Compound, Symmetry, Functional, Bulk modulus [GPa], measured
rhombohedral La5O4Se2F2, "R-3m, #166", r²SCAN, 98, -
monoclinic BaLaPd4GeSi3, "P21/m, #11", PBEsol, 94, -
hexagonal calcium selenide (CaSe), "P63/mmc, #194", r²SCAN, 52, CaSe (Fm-3m): bulk modulus 51 GPa (equation of state)
tetragonal lithium bismuth magnesium oxide (LiBiMgO4), "P4122, #91", r²SCAN+rVV10, 102, -
Mo3B2, P4/mbm, r²SCAN, 314, -
CsMg2(BF4)5, C2/m, r²SCAN, 23, -
monoclinic ordered Rb0.5K0.5CuTe, "P2/m, #10", r²SCAN, 22, -
VPt8, I4/mmm, r²SCAN, 267, -
orthorhombic strontium lanthanum aluminum oxide (Sr2LaAlO5), "Ima2, #46", r²SCAN+rVV10, 112, -
Ca2HgN2, I4/mmm, r²SCAN+rVV10, 88, -
tetragonal Bi2O2Se, "I4/mmm, #139", r²SCAN+D4, 90, -
rhombohedral KHf12B16Bi7, "R3m, #160", r²SCAN+rVV10, 63, -